compound & symmetry & case & method & result & measured \\
\hline
Os$_3$Nd$_2$SrSi$_9$ & Cm, #8 & - & DFT-r2SCAN & compression modulus 120 GPa & - \\
ZnInSbTe & R3m & - & r²SCAN+rVV10 & mean atomic volume 31.6 Å³/atom & - \\
PdK$_2$Sb$_2$ & Cmcm, #63 & - & DFT-r2SCAN & mean atomic volume 33.0 Å³/atom & - \\
Bi$_2$AgTe$_4$(0001) surface & R$\bar{3}$m, #166 & - & r²SCAN+rVV10 & work function 5.33 eV & - \\
beta-manganese(IV) oxide & P4$_2$/mnm, #136 & element: O & r²SCAN+U & E$_f$(V_O) at the surface 0.33 eV & - \\
magnesium telluride & Pnnm, #58 & - & DFT-r2SCAN & theoretical minimum direct band gap 3.10 eV & MgTe (F-43m): band gap 3.67 eV (2 K) \\
C$_{11}$SF$_{24}$ & P1, #1 & - & rev-vdW-DF2 & ΔE$_f$ -1.19 eV/atom & - \\
hafnium oxysulfide(110) surface & P2$_1$3, #198 & - & r²SCAN+rVV10 & surface energy per unit area 1.24 J/m^2 & - \\
Sn$_4$Y$_{15}$K$_3$Se$_{14}$ & P$\bar{1}$, #2 & - & DFT-r2SCAN & mean atomic volume 27.2 Å³/atom & - \\
CuDyS$_2$ & R$\bar{3}$m, #166 & - & DFT-r2SCAN & D$_{calc}$ 4.76 g/cm³; formation energy with respect to competing phases 99 meV per atom & - \\
Ba2SmSbO6 & Fm-3m & - & DFT-r2SCAN & D$_{calc}$ 6.86 g/cm³; formation energy with respect to competing phases -90 meV per atom & density 6.901 g/cm³ \\
Ru$_3$Pr$_2$Ge$_5$(001) surface & P4/mnc, #128 & - & DFT-r2SCAN & surface energy per unit area 1.34 J/m^2 & - \\
Na6O(SO4)2 & Fm-3m & (111) surface & r²SCAN+rVV10 & surface energy per unit area 0.37 J/m^2 & - \\
La$_5$Se$_2$S$_5$ & C2/m, #12 & - & DFT-PBEsol & D$_{calc}$ 5.25 g/cm³; formation energy with respect to competing phases 53 meV per atom; density of states at the Fermi level 0.15 per eV per atom & - \\
Al$_{18}$AsN$_{17}$ & Pmc2$_1$, #26 & neutral vacancy on the N sublattice & DFT-r2SCAN & total magnetic moment difference (cell with one vacancy minus perfect cell) 1 μB & - \\
spinel manganese(II) chromite(311) surface & - & - & RPBE & RPBE-calculated hydrogen adsorption energy ΔE_H* -0.63 eV & - \\
Ho2V2O7 & Fd-3m & (110) surface & DFT-r2SCAN & surface energy per unit area 1.03 J/m^2 & - \\
Ti$_{21}$Sc$_6$C$_{26}$(100) surface & Fm$\bar{3}$m, #225 & - & DFT-PBEsol & surface energy per unit area 1.74 J/m^2 & - \\
SrPd2Sn & P63/mmc & (0001) surface, another cut & DFT-r2SCAN & surface energy per unit area 0.87 J/m^2 & - \\
InScTe$_2$ & R$\bar{3}$m, #166 & - & r²SCAN+rVV10 & D$_{calc}$ 5.72 g/cm³; formation energy with respect to competing phases 21 meV per atom; cohesive energy per atom 3.96 eV/atom; density of states at the Fermi level 0.13 per eV per atom & - \\
BaCaMg4N4 & P-3m1 & - & DFT-r2SCAN & compression modulus 101 GPa & - \\
Nd$_5$NSe$_4$(31$\bar{2}$) surface & C2/m, #12 & - & DFT-r2SCAN & surface energy per unit area 0.63 J/m^2 & - \\
MnGeO4 & P4/m & - & DFT-r2SCAN & largest atomic magnetic moment 2.49 μB; magnetization 0.00 T; energy advantage of parallel spin alignment over the best alternative arrangement -21 meV per magnetic atom & - \\
Ga$_2$RhCo(210) surface & Fm$\bar{3}$m, #225 & - & DFT-PBEsol & work function 4.59 eV & - \\